Calculated properties

Nb4AsP3 (space group P1); HSE03 (remark: doubtful: the step to a band edge, which was taken from another method's bands, may not hold here); calculated band gap 0.00 eV
CrO3 (space group Ama2), +1.5% strain along [001], no Poisson relaxation; PBE+D3(BJ) (remark: without LO-TO splitting); top zone-centre optical mode 1049 cm^-1
HfZr2TiO8 (space group P2), at 3 GPa; DFT (PBEsol); maximum first-shell O–neighbour separation r_max 2.146 Å; volume change -1.566 %
V2CN (space group P4/mmm), (110) plane strained biaxially by -1.6%; PBE+D2; mean atomic volume 8.5 Å³/atom
CdZnAl4O8 (space group F-43m); MACE-MPA-0 (machine-learned potential); bulk modulus B 175 GPa
TiHfPTe2, sheet; DFT (PBE); unit-cell edge length a 3.732 Å; lattice parameter b 6.477 Å; average distance from each atom to its closest neighbor 2.662 Å; distance between the outermost atomic planes 6.545 Å
AlB2N3 (space group P3m1); WC; calculated Eg^dir 4.752 eV
ZnPdO2 (space group Pmna), (010) plane strained biaxially by -1%; DFT (PBE); hole effective mass (harmonic mean over directions) 1.252 mₑ; E_strain 1.389 meV/atom; average in-plane stress (tensile positive) -1.701 GPa
BiSbSeTe2 (space group Imm2); PET-MAD-S 1.6 (machine-learned potential); mean atomic volume 31.1 Å³/atom
Ag2ZnHgAs2S6 (space group P1); PET-OMat-S (machine-learned potential); Hill shear modulus 15.53 GPa; E_Hill 40.02 GPa; VRH Poisson's ratio 0.289; longitudinal wave speed cL in a polycrystal 3.231 km s⁻¹; shear sound speed (polycrystalline) 1.761 km s⁻¹; θD from elastic constants 206.3 K
TaNSe (space group P21/c), +1.6% uniaxial strain along [010]; LAK; DOS within ~0.4 eV of EF 0.088 states/eV per atom
Cu2ScAlO4 (space group P2/m); DFT-LDA (remark: doubtful); hole effective mass (harmonic mean over directions) 1.187 mₑ
SiZrCN (space group P4/mmm); PET-OMAD-S (machine-learned potential); Hill shear modulus 138.0 GPa; E_Hill 333.7 GPa; elastic constant C11 566.4 GPa; elastic constant C12 68.02 GPa; elastic constant C13 65.13 GPa; elastic constant C33 281.7 GPa
ZrNi6Ge3Si3 (space group P-6m2); PET-OMat-S (machine-learned potential); bulk modulus B 156 GPa
GeSb2Te4, sheet; SCAN; calculated band gap 0.46 eV
cuprite (Cu2O); rigid-ion Morse (force field); mean atomic volume 13.0 Å³/atom [measured: volume = 12.97 Å³/atom (diffraction)]